Computed values

Cr2OSeBr2 in Pmm2, on the lattice of Cr2OSBr2 by GGA-PBEsol -> net spin moment 1.00 μB/atom
TaMo3Se8 in Imm2, +1% biaxial strain in the (010) plane by PBE+D3(BJ) -> average volume per atom 20.4 Å3/atom
MgSn5O6 in P4mm, +0.75% biaxial strain in the (001) plane by vdW-DF-cx -> calculated Eg^dir 1.417 eV
GaAl4P5 in R3m by GGA-PBEsol -> a-axis lattice constant 3.864 Å, lattice constant c 47.32 Å, crystal density 2.707 g/cm3, mean nearest-neighbor separation 2.365 Å
K in Im-3m by r²SCAN -> K0 3 GPa [expt.: bulk modulus = 3.1 GPa (isothermal, static compression)]
B2 LiHg, +1.5% uniaxial strain along [110] by GGA-PBE -> average volume per atom 17.4 Å3/atom [expt.: unstrained LiHg (Pm-3m): volume = 17.76 Å³/atom (diffraction)]
Hf3CN2 in P-3m1, +0.8% biaxial strain in the (0001) plane by GGA-PBEsol -> calculated E_gap 0.00 eV
SrZnPF in P4/nmm by TPSS -> formation energy from the elements -1.92 eV atom⁻¹
TiMoC in P3m1 by GGA-PBEsol -> average volume per atom 12.3 Å3/atom
Cu in Fm-3m, +3% biaxial strain in the (110) plane by GGA-PBE -> mean density of states in a window of roughly ±0.2 eV centred on EF 0.311 states/eV per atom, average band velocity magnitude at EF 10.81 10⁵ m/s, mean biaxial stress (tension positive) 6.606 GPa
MoSnSe4 in P2/m by LDA -> formation energy from the elements -0.31 eV atom⁻¹
Ge3As4 in I-43d, +1.6% biaxial strain in the (001) plane by GGA-PBEsol -> lowest zone-center optical phonon frequency (negative if imaginary) 39.26 cm-1
ZrMoCN in R3m by SevenNet-0 (machine-learned potential) -> average volume per atom 11.2 Å3/atom
Bi3As5 in R3m by PW91 (remark: doubtful) -> mean density of states in a window of roughly ±0.2 eV centred on EF 0.086 states/eV per atom
cubic SrF2 in Fm-3m, -1.5% biaxial strain in the (001) plane by GGA-PBEsol -> lowest zone-center optical phonon frequency (negative if imaginary) 226.4 cm-1, average high-frequency dielectric constant 2.295, n_avg (long-wavelength limit, mean over directions) 1.515, linear birefringence (e-ray index minus o-ray index) 0.010 [expt.: unstrained SrF2 (Fm-3m): refractive index = 1.442 (at 589 nm, 298 K); unstrained SrF2 (fluorite, Fm-3m): electronic permittivity = 2.07]
Ni6GeSi5 in Pmm2 by r²SCAN -> mean density of states in a window of roughly ±0.4 eV centred on EF 0.264 states/eV per atom
Sr2SiCO6 in R32, +2% biaxial strain in the (0001) plane by PET-OMat-S (machine-learned potential) (remark: without LO-TO splitting) -> top zone-centre optical mode 1336 cm-1
As4Se4BrClI2, 2D form, +0.75% uniaxial strain along a shortest lattice vector by HSEsol (remark: doubtful: the k-points may have missed a band edge, or a crossing of bands) -> conduction band minimum below the vacuum level 4.03 eV
GeSi3 in Pmn2_1, -1.5% biaxial strain in the (010) plane by GW (G0W0 from PBE) -> calculated E_gap 0.79 eV
Ta3Se4 in C2/m by PET-OMat-S (machine-learned potential) -> average volume per atom 20.0 Å3/atom
Mn2PBr in Cm, +2% uniaxial strain along [100] by PET-OMat-S (machine-learned potential) (remark: doubtful: it relaxed to a cell whose proportions differ from the given one's by over 8%) -> energy difference ΔE with respect to the unstrained lattice 0.908 meV atom⁻¹, axial stress under uniaxial loading (tensile positive) 0.672 GPa
Sr2ZrSnO6 in Fm-3m by B3LYP -> calculated Eg^dir 6.334 eV
Bi2SSeTe, 2D form, +0.75% biaxial strain in its plane by GGA-PBEsol (remark: without LO-TO splitting) -> top zone-centre optical mode 224 cm-1
GeZr3O8 in Amm2 by GGA-PBE -> CBM effective mass 0.76 m_0
TiWRuCu in P4mm by r²SCAN -> formation energy from the elements -0.10 eV atom⁻¹
InGaAlP3 in Cm, -3% uniaxial strain along [010] by RPBE -> direction-averaged hole mass mh (harmonic mean) 0.264 m_0
NbSn3S8, 2D form by GGA-PBE -> mean density of states in a window of roughly ±0.2 eV centred on EF 0.359 states/eV per atom
GeSnSSe3, 2D form, on the lattice of TiSnSSe3 by GGA-PBE (remark: doubtful) -> conduction band minimum below the vacuum level 5.60 eV
CoPtNi2Si4 in P2_1/m, +1.6% biaxial strain in the (001) plane, other dimensions held by GFN1-xTB (tight binding) (remark: doubtful: it relaxed to a cell whose proportions differ from the given one's by over 8%) -> energy difference ΔE with respect to the unstrained lattice 6.571 meV atom⁻¹, mean biaxial stress (tension positive) 4.244 GPa
nickelskutterudite (NiAs3) by GGA-PBEsol (remark: without LO-TO splitting) -> top zone-centre optical mode 274 cm-1
CuSnO2, 2D form, +1.6% biaxial strain in its plane by GGA-PBEsol -> workfunction 5.22 eV
AuSbSSe in R3m by PBE+D3 -> second-order elastic constant C13 53.37 GPa, second-order elastic constant C33 160.5 GPa, second-order elastic constant C44 0.95 GPa, Poisson's ratio νH in the Hill approximation 0.440